{"formula": "monoclinic ordered Hf₀.₇₅Zr₀.₂₅N", "sg": "C2/m", "xc": "PET-OMat-S (machine-learned potential)", "shear modulus (Hill average) [GPa]": 134.4, "Young's modulus (Hill average) [GPa]": 341.7, "Poisson's ratio (Hill average)": 0.272, "longitudinal speed of sound in a polycrystal [km/s]": 5.967, "transverse speed of sound in a polycrystal [km/s]": 3.341, "elastic Debye temperature [K]": 486.7}
{"formula": "trigonal ordered Mg₀.₂₅Cd₀.₅Zn₀.₂₅Te", "sg": "P3m1", "xc": "SevenNet-l3i5 (machine-learned potential)", "elastic constant C44 [GPa]": 11.17, "Poisson's ratio (Hill average)": 0.342, "longitudinal speed of sound in a polycrystal [km/s]": 3.232, "transverse speed of sound in a polycrystal [km/s]": 1.583, "elastic Debye temperature [K]": 162.9}
{"formula": "tetragonal RuCoGeSi", "sg": "P4mm", "case": "-3% biaxial strain in the (110) plane", "xc": "DFT-PBEsol", "density of states within about 0.2 eV of the Fermi level [states/eV per atom]": 0.721, "mean Fermi velocity [10⁵ m/s]": 2.293, "energy relative to the unstrained cell [meV/atom]": 34.69, "mean in-plane stress, positive in tension [GPa]": -15.25}
{"formula": "spinel cadmium indium selenide", "xc": "DFT-PBEsol", "density [g/cm³]": 5.923, "mean distance to the nearest neighbour [Å]": 2.674, "lattice constant a [Å]": 11.38, "mean distance from the In site to its 6 nearest neighbours [Å]": 2.746, "measured": "CdIn2Se4 (tetragonal pseudocubic, P-42m): density = 5.54 g/cm³"}
{"formula": "SnS", "sg": "Pnma", "xc": "DFT-PBEsol", "volume [Å³ per atom]": 23.4, "measured": "volume = 24.31 Å³/atom (diffraction)"}
{"formula": "tetragonal Ge₂Si", "sg": "I4̄m2", "case": "-2% biaxial strain in the (110) plane", "xc": "Tersoff (force field)", "remark": "without LO-TO splitting", "highest zone-center phonon frequency [cm⁻¹]": 458}
{"formula": "hexagonal-diamond Ge", "sg": "P63/mmc", "case": "at 3 GPa", "xc": "GFN1-xTB (tight binding)", "lowest optical phonon at the zone centre (negative if imaginary) [cm⁻¹]": 44.07}
{"formula": "orthorhombic ordered PbZr₀.₅Ti₀.₅O₃", "sg": "Pmm2", "xc": "DFT-PBEsol", "volume [Å³ per atom]": 13.6}
{"formula": "tetragonal Ti₂LaS₄I", "sg": "P4/mmm", "xc": "DFT-PBE", "density of states within about 0.2 eV of the Fermi level [states/eV per atom]": 0.623, "shear modulus (Hill average) [GPa]": 27.14, "Young's modulus (Hill average) [GPa]": 70.07, "elastic constant C11 [GPa]": 135.6, "elastic constant C12 [GPa]": 63.76, "elastic constant C13 [GPa]": 20.19}
{"formula": "tetragonal niobium chromium nitride (NbCrN)", "sg": "P4/nmm", "xc": "DFT-PBE", "volume [Å³ per atom]": 11.2, "measured": "volume = 11.36 Å³/atom (diffraction)"}
{"formula": "CoCdCr4O8", "sg": "F-43m", "xc": "DFT-r2SCAN", "remark": "not the ground state", "net magnetic moment [μB per atom]": 1.07}
{"formula": "wurtzite silicon carbide", "case": "+2% biaxial strain in the (0001) plane", "xc": "DFT-r2SCAN", "volume [Å³ per atom]": 10.8, "measured": "unstrained SiC (P63mc): volume = 10.34 Å³/atom (diffraction)"}
{"formula": "rhombohedral GaGeInO₄", "sg": "R3m", "xc": "SevenNet-0 (machine-learned potential)", "volume [Å³ per atom]": 13.7}
{"formula": "rhombohedral BiSbSe₂Te", "sg": "R3m", "case": "-1% uniaxial strain along [1-100]", "xc": "PET-OMAD-S+D3(BJ) (machine-learned potential)", "volume [Å³ per atom]": 27.0}
{"formula": "monoclinic SnSi₂O₆", "sg": "C2", "xc": "DFT-PBE", "calculated band gap [eV]": 3.28}
{"formula": "cubic Li-La-Ga compound Li₂LaGa", "sg": "Fm3̄m", "xc": "DFT-PBE", "volume [Å³ per atom]": 20.5}